Computed values

tetragonal HfSiO4 [#113], (100) surface plane, 6.7 Å film / r²SCAN / mean nearest-neighbour distance 1.694 Å / vertical distance between the film's topmost and bottommost nuclei 6.736 Å / shortest interatomic distance 1.590 Å
rocksalt TaC / PBEsol / atomic volume 11.0 A^3/atom; vs experiment: volume = 11.04 Å³/atom (diffraction)
CuPt-ordered In0.5Ga0.5Sb, (11-20) surface plane, 9.1 Å film / PBE / mean nearest-neighbour distance 2.729 Å / vertical distance between the film's topmost and bottommost nuclei 7.735 Å / shortest interatomic distance 2.673 Å
tetragonal CuCo2 [#139], (110) surface plane, 9.0 Å film / PBE / net magnetic moment μ 1.14 μB per atom
monoclinic ordered H2Mg0.5Cd0.5O2 [#12], 2D sheet, 1 layer / r²SCAN+D3(BJ) / conduction-band effective mass 0.55 mₑ
orthorhombic BAs [#42], 2D sheet, 3 layers / r²SCAN / ionization potential 4.90 eV
LiCa4GaAs4 [Cm], (010) surface, 4.2 Å film / HSE06@PBE / calculated direct band gap 1.706 eV
trigonal Ga3PAs2 [#156], V(As) (q = 0) defect (site 2 of 2), under +0.5% of biaxial strain in the (0001) plane ({111} on the underlying cubic axes), 24-atom cell / PBEsol / calculated energy of the lowest unoccupied state relative to the highest occupied state 0.000 eV
tetragonal TaSiAs [#129], (100) surface plane, 8.7 Å film / rVV10 (remark: doubtful: it includes the strain energy of another functional's geometry) / surface energy per unit area 1.98 J/m2
Bi2Te3 [R-3m] / HSE06 / calculated band gap 0.55 eV; vs experiment: band gap = 0.15 eV (rhombohedral tetradymite, spectroscopy)
orthorhombic ordered K2LiAs0.5P0.5 [#38] / LDA / conduction-band effective mass 0.18 mₑ
monoclinic W6Ta [#12], (001) surface plane, 7.0 Å film / LDA / electronic DOS in a window of about ±0.2 eV centered on the Fermi energy 0.788 states/eV per atom